In the lab, KGdTe2 (R-3m) shows a volume of 35.66 Å³/atom (diffraction). At the MACE-MPA-0 (machine-learned potential) level, KGdTe2 in R-3m shows a volume of 37.0 Å³ per atom.